GaAsO4 [Cmmm, #65] / DFT-PBEsol / atomic volume 9.6 Å³ per atom [expt.: GaAsO4 (P3121): volume = 13.63 Å³/atom (293 K, diffraction)]
TiPdGe [P-62m] / r²SCAN+SOC / atomic volume 15.5 Å³ per atom [expt.: volume = 15.52 Å³/atom (293 K, diffraction)]
Na2HgTe2 [I4/mmm] / DFT-HSE06 / atomic volume 37.3 Å³ per atom
Ti3TaNb2Mn3Ru3 [Cmm2, #35] / SOGGA / atomic volume 13.9 Å³ per atom
K3LaTb2S6 [C2/m, #12] / DFT-r2SCAN / atomic volume 27.1 Å³ per atom
BaS2 [I4/mmm, #139] / DFT-PBEsol / atomic volume 27.3 Å³ per atom [expt.: BaS2 (C2/c): volume = 29.04 Å³/atom (diffraction)]
CN [Pnnm, #58], (010)-plane biaxial strain: +2.4% / DFT-r2SCAN / atomic volume 6.4 Å³ per atom
LaRuGe3 [I4mm, #107] / PET-OMat-S (machine-learned potential) / atomic volume 20.4 Å³ per atom
Fr2RbH3 [I4/mmm, #139], (100)-plane biaxial strain: -1% / DFT-PBEsol / atomic volume 29.8 Å³ per atom
Cs2BaCd2Se4 [C2/m, #12] / DFT-PBEsol / atomic volume 34.1 Å³ per atom
Y3Zn [P4/mmm, #123] / MACE-MPA-0 (machine-learned potential) / atomic volume 27.8 Å³ per atom
Mg3CaO4 [Pmmm] / DFT-PBEsol / atomic volume 10.5 Å³ per atom
W2RhCuAl8 [P312] / MACE-MPA-0 (machine-learned potential) / atomic volume 14.9 Å³ per atom
CdZn2Se3 [Imm2, #44], P = 2 GPa / Stillinger-Weber (force field) / atomic volume 23.6 Å³ per atom
BaB2SiTe6 [P1, #1] / DFT-PBEsol / atomic volume 27.9 Å³ per atom
TaVMoRu [P4mm, #99], (100)-plane biaxial strain: +1.5% / DFT-PBEsol / atomic volume 15.1 Å³ per atom